DFT results

orthorhombic V<sub>2</sub>ZnO<sub>6</sub> [Amm2] / PBEsol (remark: without LO-TO splitting) / top zone-centre optical mode: 1063 cm-1; vs lab value: V2ZnO6 (C2/m): highest zone-centre phonon 914 cm⁻¹ (powder, Raman)
trigonal ZrCs<sub>2</sub>Cl<sub>6</sub> [P-3m1], ε = +1.5% along [1-100], all other strain components zero / PET-OMAD-S (machine-learned potential) / softest optical mode frequency at q = 0 (negative if unstable): 40.20 cm-1
rhombohedral ZnIrSr<sub>2</sub> [R3m] / HSE06 / calculated energy gap: 0.00 eV
CaLa2ZrO6 [R-3] / optB88-vdW (remark: doubtful) / electron effective mass: 4.12 m₀
cubic Ga<sub>2</sub>CaO<sub>4</sub> [Fd-3m] / PBEsol / mean high-frequency relative permittivity: 3.944 / average lattice thermal conductivity at 300 K: 6.956 W/(m·K) / isotopically pure lattice thermal conductivity κ<sub>pure</sub> at 300 K, averaged over x, y and z: 6.979 W/(m·K) / long-wavelength refractive index n<sub>∞</sub> averaged over polarisation directions: 1.986 / linear birefringence (e-ray index minus o-ray index): 0.000; vs lab value: Ga2CaO4 (phase not stated): refractive index 1.778 (at 589 nm, greatest principal value)
trigonal GeSi<sub>2</sub> [P-3m1], +1.5% (0001) biaxial strain / HSE12 / calculated energy gap: 1.23 eV
NbAuAl [P-6m2] / MACE-MPA-0 (machine-learned potential) / average volume per atom: 16.9 Å³/atom
cubic InCuAgSc [F-43m], +1% (001) biaxial strain / SG4 / DOS near E<sub>F</sub> (about ±0.2 eV): 0.380 states/eV per atom / Fermi velocity averaged over the Fermi surface: 5.908 10⁵ m/s / E<sub>strained</sub> − E<sub>unstrained</sub>: 0.955 meV/atom / mean in-plane normal stress in the tension-positive convention: 0.873 GPa